Calculated properties

formula & space group & case & measured & theory & remark & result \\
\hline
WSiC2 & Pmc2_1 & - & - & DFT-LDA & - & density of states N(E) averaged over approximately EF ± 0.2 eV 0.315 states/eV per atom \\
AgInTe2O8 & C2/m & (001) biaxial strain, ε = -1.5% & - & r²SCANh & - & volume per atom 16 A^3/atom \\
ZrSnPtSe6 & Cm & - & - & PET-OMat-S (machine-learned potential) & doubtful: it includes the strain energy of another functional's geometry & ΔEf -0.7 eV/atom \\
ordered Mg0.8Hg0.2Te & R3m & - & - & DFT (r2SCAN) & - & hole eff. mass (directional harmonic avg.) 0.274 m0 \\
LaIr2Al2 & I4/mmm & - & - & DFT-LDA & doubtful: it includes the strain energy of another functional's geometry & ΔEf -0.8 eV/atom \\
vacancy-ordered double perovskite Rb2SnCl6 & Fm-3m & +2% uniaxial strain along [001], other dimensions held & unstrained Rb2SnCl6 (Fm-3m): refractive index = 1.665 (powder, at 589 nm, grain immersion in white light) & DFT (r2SCAN) & - & lowest Γ-point phonon frequency excluding acoustic modes (imaginary reported as negative) 18.22 1/cm; mean clamped-ion dielectric constant 2.697; long-wavelength refractive index n∞ averaged over polarisation directions 1.642; optical anisotropy Δn (ne − no) 0.000 \\
NbPtSi2 & P4/nmm & - & - & hybrid DFT (HSE06) & - & calculated bandgap 0.0 eV \\
In3GaSbAs3 & Amm2 & (100) biaxial strain, ε = +3.6% & - & r²SCAN+D3(BJ) & - & volume per atom 30 A^3/atom \\
hexagonal YPdAl & P-62m & - & - & HSEsol & doubtful: the average over energy may be far from the value at the Fermi level itself, and can even change the other way & density of states N(E) averaged over approximately EF ± 0.2 eV 0.541 states/eV per atom \\
MoBr6 & P-31m & pressure: 1.5 GPa & - & r²SCAN+D3(BJ) & - & volume per atom 27 A^3/atom \\
NbSbP2O10 & P4mm & - & - & DFT (r2SCAN) & without LO-TO splitting & highest optical phonon frequency at Γ 1175 1/cm \\
AlN & P4_2/mnm & - & AlN (2H, P63mc): band gap = 6.2 eV (300 K) & DFT (PBEsol) & - & calculated bandgap 3.7 eV \\
NaKInGaF6 & F-43m & - & - & M06-SX & - & calculated direct band gap 5.502 eV \\
Ca2CuO2I & R-3m & - & - & TPSS & - & calculated direct band gap 2.762 eV \\
orthorhombic Cu2GeSe3 & Imm2 & +1% biaxial strain in the (010) plane & - & TM & - & density of states N(E) averaged over approximately EF ± 0.2 eV 0.155 states/eV per atom \\
SrCa3Cl4Br4 & Cm & - & - & hybrid DFT (HSE06) & - & calculated bandgap 6.2 eV \\